Computed values

PBEsol gives Ag3As11 (Cm, monoclinic) (-2% equibiaxial strain in (001)) a calculated lowest direct bandgap of 0.377 eV.

PBEsol gives T-YNbO4 (uniaxial strain ε = -0.75% along [001]) a V/N of 12.1 Å^3/atom. When unstrained YNbO4 (C2/c) is measured, the volume is 12.22 Å³/atom (diffraction).

r2SCAN predicts that Ti2PtNiAl2 (P-6m2) has a near-Fermi-level density of states (DOS, window half-width ≈ 0.2 eV) of 0.735 states/eV per atom, a direction-averaged ω_p of 4.774 eV, an intraband plasma frequency ω_p (E ∥ ab) of 3.152 eV, an ω_p ∥ c of 6.965 eV, a bulk resistivity × MFP, directional mean of 9.493 10⁻¹⁶ Ω m² and a resistivity–mean free path product in the basal plane of 20.08 10⁻¹⁶ Ω m².

HISS predicts that Ni2GaSi (P6_3/mmc, hexagonal) (same cell size and shape as Ni2GaAl) has a calculated electronic band gap of 0.00 eV.

PBE0 gives MgAg2SnTe4 (I-4) (+2.4% uniaxial strain along [100]) a calculated electronic band gap of 1.69 eV.

HSE06 gives YScC (P2/m, monoclinic) (uniaxial strain ε = +0.8% along [010]) (remark: without LO-TO splitting) a top zone-centre optical mode of 552 cm^-1.

r2SCAN gives SrCu3 (R-3m, rhombohedral) a resistivity–mean free path product in the basal plane of 11.44 10⁻¹⁶ Ω m² and an out-of-plane (c-axis) ρλ product of 44.34 10⁻¹⁶ Ω m².

HSE03 predicts that Pd5In7 (I4mm) has a calculated electronic band gap of 0.00 eV.

SevenNet-l3i5 (machine-learned potential) gives In4NSb2As (Pm, monoclinic) an enthalpy of formation of 0.03 eV atom⁻¹.

rVV10 gives 3R-WS2 (R3m) (+3.6% shear strain between [11-20] and [1-100]) (remark: without LO-TO splitting) a top zone-centre optical mode of 412 cm^-1. As measured, unstrained WS2 (P63/mmc) has a highest zone-centre phonon of 438.3 cm⁻¹ (powder, 300 K, infrared reflectance).

PBEsol predicts that InCuSnS3 (P2_1/m, monoclinic) (remark: doubtful) has a static ε_r of 40.9.

SCAN predicts that NaCaSb (F-43m, cubic) has a V/N of 33.0 Å^3/atom.

r2SCAN+D3(BJ) gives ordered MoS0.5SeTe0.5 (Pm, monoclinic) a lowest optical-branch frequency at the BZ center (negative for an imaginary mode) of 106.3 cm^-1.

HSE06 gives Ta4NbMoC3 (P3m1, trigonal) an enthalpy of formation of -0.66 eV atom⁻¹.

PET-OMAD-S (machine-learned potential) predicts that ordered Sc0.5Al0.5N (Cmmm, orthorhombic) (remark: without LO-TO splitting) has a top zone-centre optical mode of 667 cm^-1.

r2SCAN+rVV10 predicts that GaSb3STe5 (R3m, rhombohedral) has a calculated electronic band gap of 0.00 eV.

GLLB-SC predicts that Cs2MgH4 (I4/mmm, tetragonal) (uniaxial strain ε = +1.6% along [100]) has a calculated lowest direct bandgap of 6.506 eV.

vdW-DF2 predicts that TaAl (P6_3/mmc, hexagonal) has a near-Fermi-level density of states (DOS, window half-width ≈ 0.2 eV) of 0.506 states/eV per atom, a ⟨v_F⟩ of 5.572 10⁵ m/s, a direction-averaged ω_p of 5.096 eV, an intraband plasma frequency ω_p (E ∥ ab) of 5.758 eV, an ω_p ∥ c of 3.406 eV and a bulk resistivity × MFP, directional mean of 11.69 10⁻¹⁶ Ω m².

HISS predicts that SrAgO2 (P4/mmm, tetragonal) (uniaxial strain ε = +1.6% along [001]) has a calculated electronic band gap of 0.00 eV.

PBE0 gives Ag2SrSnCl6 (R3, rhombohedral) a lowest optical-branch frequency at the BZ center (negative for an imaginary mode) of 30.67 cm^-1.

r2SCAN gives KAgO (P4/nmm) a lowest optical-branch frequency at the BZ center (negative for an imaginary mode) of -110.2 cm^-1.

r2SCAN gives SrHfO3 (C2/m, monoclinic) an orientationally averaged electronic relative permittivity ε_r,∞ of 3.643 and a long-wavelength index of refraction (isotropic average) of 1.909.

PET-OMat-S (machine-learned potential) predicts that zinc-blende InSb (F-43m) has a V/N of 36.5 Å^3/atom. Measurements on it find a volume of 33.85 Å³/atom (diffraction).

HSE06 predicts that Ir3Ga2Al (P4/mmm, tetragonal) (+0.75% equibiaxial strain in (001)) has a strain energy per atom of 1.877 meV per atom and an average in-plane stress (tensile positive) of 3.050 GPa.